First-principles data

Formula & Symmetry & Theory & Remark & E$_{form}$ [eV/atom] & experiment \\
\hline
Sr6ZrSe8 & Fm-3m & DFT (r2SCAN) & - & -2.2 & - \\
Cd5S2Te3 & Imm2 & DFT (LDA) & doubtful: it includes the strain energy of another functional's geometry & -0.4 & - \\
TlAu$_{2}$Sb & R$\bar{3}$m & LAK & doubtful: it includes the strain energy of another functional's geometry & 0.1 & - \\
Hf$_{2}$PtS$_{6}$ & P$\bar{3}$m1 & MS0 & doubtful: it includes the strain energy of another functional's geometry & -1.2 & - \\
ε-Hf$_{3}$N$_{2}$ & - & DFT (LDA) & - & -1.8 & - \\
SrLaGa$_{4}$ & I$\bar{4}$m2 & DFT (PBEsol) & - & -0.6 & - \\
CuAu-ordered CuInS$_{2}$ & - & DFT (r2SCAN) & - & -0.6 & CuInS2 (I-42d): formation enthalpy = -221.7 kJ/mol \\
Cd$_{2}$Zn$_{3}$SSe$_{4}$ & R3m & AM05 & doubtful: it includes the strain energy of another functional's geometry & -0.6 & - \\
Na$_{2}$PbSnCl$_{6}$ & R3 & PET-OMat-S (machine-learned potential) & - & -1.6 & - \\
InSbO2 & P63/mmc & hybrid DFT (HSE06) & - & -1.1 & - \\
TaSi$_{2}$C$_{3}$ & P6$_{3}$mc & DFT (LDA) & - & 0.0 & - \\
PtSiS & Pca2$_{1}$ & DFT (LDA) & doubtful: it includes the strain energy of another functional's geometry & -0.9 & - \\
CaCu$_{2}$As$_{2}$ & P$\bar{3}$m1 & SCAN & doubtful: it includes the strain energy of another functional's geometry & -0.5 & - \\
ZrCu2Sn & P63/mmc & DFT (PBEsol) & - & -0.3 & - \\
W$_{3}$Co & Pm$\bar{3}$n & DFT (PBEsol) & - & 0.1 & - \\
BaPdP & P-6m2 & AM05 & - & -0.9 & - \\
CSi$_{5}$ & C2/m & hybrid DFT (HSE06) & - & 0.2 & - \\
Zn2Hg2SeS3 & P1 & DFT (r2SCAN) & - & -0.5 & - \\
Ti$_{2}$CN & P3m1 & PET-MAD-S 1.6 (machine-learned potential) & - & -1.6 & - \\
SrCuAgPbSSe$_{3}$ & P1 & MACE-MPA-0 (machine-learned potential) & - & -0.6 & - \\
Ba$_{3}$Pd$_{3}$Zn$_{3}$CdSi$_{2}$ & Cm & vdW-DF-cx & - & -0.4 & - \\
Sc3ZrSb2 & P-4m2 & MS0 & - & -0.8 & - \\
GaAl$_{4}$N$_{5}$ & I4/m & PET-OMat-S+D3(BJ) (machine-learned potential) & - & -1.2 & - \\
Ca$_{2}$BiSbO$_{6}$ & C2/m & DFT (PBEsol) & - & -2.1 & - \\